First-principles data

- rutile iridium oxide: r2SCAN V/N 11 A^3/atom [experiment: volume = 10.68 Å³/atom (diffraction)]
- SSe2Sn6Te3 (space group No. 12): PBE (remark: doubtful: it includes the strain energy of another functional's geometry) E_f -0.3 eV per atom
- Fe3Ir4NaO12 (space group No. 71): PBE+U maximum site-projected spin moment 3.700 Bohr magnetons
- GeMoTi (space group No. 160): SevenNet-0 (machine-learned potential) frequency of the lowest Γ-point optical mode (negative values denote imaginary frequencies) 139.3 cm-1
- O6SbSn2Ta (space group No. 87): r2SCAN m_h* (harmonic average over directions) 0.391 m0
- MoSeTe (space group P-6m2): PBE+D3(BJ) arithmetic mean of the Voigt and Reuss shear moduli 41.14 GPa, VRH-averaged elastic modulus E 97.95 GPa, elastic stiffness constant C11 160.8 GPa, elastic stiffness constant C12 35.16 GPa, elastic stiffness constant C13 14.93 GPa
- LiAlPb2O6 (space group Pmm2): SevenNet-0 (machine-learned potential) frequency of the lowest Γ-point optical mode (negative values denote imaginary frequencies) -189.9 cm-1
- O6Sb2W (space group No. 41), +2% biaxial strain parallel to (010), zero out-of-plane strain: PBEsol m_h* (harmonic average over directions) 1.930 m0, elastic strain energy 5.795 meV/atom, average in-plane stress (σ_xx + σ_yy)/2 (tensile > 0) 3.400 GPa
- Hf2SSe3, sheet, biaxially strained in plane by +3%: PBE elastic strain energy 18.02 meV/atom, avg. in-plane σ_2D (tension > 0) 2.237 N/m
- GePt2SiTi2 (space group No. 160), +2% isotropic strain within the (11-20) plane: optB88-vdW (remark: doubtful) electron effective mass m* 0.53 m0
- calcium fluoride (CaF2) (space group No. 225): PBE (remark: without LO-TO splitting) highest-frequency Γ mode without LO–TO splitting 309 cm-1 [experiment: highest zone-centre phonon = 323 cm⁻¹ (fluorite, single crystal, 300 K, Raman spectroscopy)]
- GaAlN2 (space group P3m1), P3m1 order with 50% unlike pairs: PBE V/N 11 A^3/atom
- CoNi3Si2 (space group No. 26): SCAN N(E) within ~0.4 eV of E_F 0.485 states/eV per atom
- Cu5Ni (space group No. 164): PBEsol V/N 11 A^3/atom
- Ni2MnSi (space group Fm-3m): LDA N(E) within ~0.2 eV of E_F 0.725 states/eV per atom, ⟨v_F⟩ 3.638 10⁵ m/s, spin polarization near the Fermi level -29.10 %, maximum site-projected spin moment 2.955 Bohr magnetons
- WMoO4 (space group Cm), at 3 GPa: PBE+D3(BJ) (remark: without LO-TO splitting) highest-frequency Γ mode without LO–TO splitting 721 cm-1